Task: estimate the r2SCAN result for SrCaAgSb [F-43m].
Answer: volume 29.1 Å³/atom

Task: estimate the r2SCAN result for Hf3Ni2Ga [P4/mmm].
Answer: volume 16.6 Å³/atom

Q: What does MACE-MPA-0 (machine-learned potential) give for Al4S2Se3 [C2/m]?
A: The volume is 19.9 Å³/atom.

Task: estimate the HISS result for GeNbTi [I4/mmm].
Answer: volume 16.1 Å³/atom

Task: estimate the PBEsol result for InRh3 [Pm-3m].
Answer: volume 14.9 Å³/atom

Q: What does SevenNet-l3i5 (machine-learned potential) give for Mo3Nb5 [P4/mmm] (under biaxial strain of -1% in the (100) plane)?
A: The volume is 17.3 Å³/atom.

In experiments on InSb (F-43m), the volume is 34.12 Å³/atom (diffraction).
Task: estimate the PBEsol result for zinc-blende indium antimonide [F-43m].
Answer: volume 34.7 Å³/atom

Q: What does optB88-vdW give for La2CdSi [Pmmm]?
A: The volume is 27.6 Å³/atom.

Q: What does mBEEF give for CdO6Pb2Te [Fm-3m]?
A: The volume is 14.3 Å³/atom.

As measured, FeS2 (Pa-3) at ambient pressure has a volume of 13.24 Å³/atom (diffraction).
Task: estimate the PBEsol result for pyrite iron disulfide [Pa-3] (at 15 GPa).
Answer: volume 11.7 Å³/atom

Q: What does r2SCAN give for As3Ga7P2Sb2 [R3m]?
A: The volume is 23.7 Å³/atom.

Task: estimate the r2SCAN result for Hf2Ir6Pt3Zr [C2/m].
Answer: volume 15.6 Å³/atom

Task: estimate the MS-B86bl result for Pd2RhSc [P4/mmm].
Answer: volume 15.4 Å³/atom

Q: What does PBE0 give for CdHg2S3 [Cc]?
A: The volume is 25.8 Å³/atom.

Task: estimate the PBEsol result for SnHg2TeSSe [P21].
Answer: volume 30.1 Å³/atom

Q: What does PBE0 give for Br2CdCl2K2 [I4/mmm]?
A: The volume is 32.4 Å³/atom.